Simulation summary

When Be1 Li1 N1 (No. 14) is calculated with r2SCANh, the calculated band-gap energy is 3.9 eV.

We ran DFT-r2SCAN on Be1 K4 Mg1 O12 Si4 (No. 82) and found that its net spin moment is 0.0 μB/atom.

We ran r2SCAN+U on Zn2Al3CrO8 (R-3m) and found that its volume per atom is 10 A^3/atom.

We ran DFT-r2SCAN on C1 Er2 N2 O2 (No. 164) and found that its volume per atom is 13 A^3/atom.

When CrTeCl (P3m1) is calculated with r2SCAN+rVV10, the volume per atom is 25 A^3/atom.

We ran DFT-r2SCAN on o-P2O5 and found that its ρ is 2.66 g cm⁻³, its E_compound − E_competing phases is 7 meV/atom and its cohesive energy is 5.11 eV/atom. In experiments on it, the density is 2.72 g/cm³ (O-form, orthorhombic). In experiments on P4O10 (amorphous), the cohesive energy is 1626.8 kcal/mol (298 K, thermochemical).

When HgS2O7 (P21) is calculated with DFT-r2SCAN, the net spin moment is 0.0 μB/atom.

We ran r2SCAN+rVV10 on CdCl2-type CoCl2 and found that its volume per atom is 20 A^3/atom. Measurements on it find a volume of 21.09 Å³/atom (diffraction).

We ran DFT-r2SCAN on S3 Sn1 Tl2 (No. 11) and found that its ρ is 6.56 g cm⁻³, its E_compound − E_competing phases is 13 meV/atom and its cohesive energy is 3.20 eV/atom. In the lab, S3 Sn1 Tl2 (monoclinic, C2/m) shows a density of 6.34 g/cm³.

When LuOF (P4/nmm) is calculated with HSE06+D3, the calculated band-gap energy is 6.3 eV.

We ran r2SCAN+rVV10 on Li1 Sb1 Sr1 (No. 194) and found that its E_f is -1.1 eV/atom.

We ran DFT-PBE on cubic ZrPt3 and found that its E_f is -1.0 eV/atom. Experiment gives ZrPt3 (P63/mmc) a formation enthalpy of -552 kJ/mol, or -1.43 eV/atom (298 K).

We ran DFT-r2SCAN on Nb4 Ni3 Os9 (No. 123) and found that its ρ is 16.48 g cm⁻³, its cohesive energy is 7.19 eV/atom and its density of states at the Fermi level is 0.82 per eV per atom.

When B2 Co2 Dy1 (No. 139) is calculated with DFT-PBE, the elastic shear modulus is 109 GPa and the Young's modulus (Y) is 261 GPa.

When wurtz-kesterite Li2ZnSnS4 is calculated with r2SCANh, the calculated Eg^dir is 3.41 eV, the calculated band gap with SOC is 3.40 eV, the ρ is 3.17 g cm⁻³ and the E_compound − E_competing phases is -19 meV/atom. In experiments on it, the band gap is 2.87 eV (powder, diffuse reflectance). In experiments on Li2ZnSnS4 (phase not stated), the density is 3.173 g/cm³ (calculated from X-ray cell).

We ran r2SCAN+U on Ca1 Mn1 Na1 O4 (No. 43) and found that its calculated band-gap energy is 1.9 eV.